Task: estimate the GGA-PBEsol result for the (11-20) surface of WSiC2 [P3m1] (7.7 Å film).
Answer: mean distance to the nearest neighbour 1.888 Å, distance between the film's outermost nuclei 6.353 Å and shortest distance between two atoms 1.807 Å

Task: estimate the GGA-PBEsol result for 2H-BaCoO3 [P63/mmc].
Answer: lattice constant a 5.626 Å, lattice constant c 4.705 Å, density 6.291 g/cm³, mean distance to the nearest neighbour 2.057 Å and mean distance from Co to its 6 nearest neighbours 1.866 Å
In the lab, BaCoO3 (P63/mmc) shows a = 5.652, c = 4.763 Å (2H-BaNiO3 type) and a density of 6.1 g/cm³ (BaNiO3 type).

Task: estimate the GGA-PBEsol result for a neutral N vacancy defect (next to 1 In, 4 Sc and 1 Y) in YSc2InN4 [I4/mmm] (32-atom cell) (remark: doubtful).
Answer: net spin moment of the cell 0.405 μB and largest spin moment on one atom 0.064 μB

Q: What does DFT-LDA give for a sheet of TaMoSe4 [Cm] (2 layers)?
A: The work function is 5.7 eV.

Task: estimate the r²SCAN result for PdNiGe2(1 0 0) [Pmn21] (8.8 Å film).
Answer: density of states within about 0.2 eV of the Fermi level 0.469 states/eV per atom

Q: What does DFT-LDA give for beta-RuP4?
A: The lattice constant a is 4.674 Å, the lattice constant b is 7.093 Å and the lattice constant c is 7.470 Å.
In the lab, it shows a = 4.713 Å (diffraction, on the paper's own axes).

Q: What does GGA-PBEsol give for ordered PbS0.5Se0.5(1 0 0) [P4/nmm] (8.6 Å film)?
A: The computed band gap is 1.0 eV.
Experimentally, bulk PbS0.5Se0.5 (alloy, Fm-3m) has a band gap of 0.33 eV (300 K).

Q: What does GGA-PBEsol give for Ti2SiGeO8 [Immm]?
A: The formation energy is -2.7 eV/atom.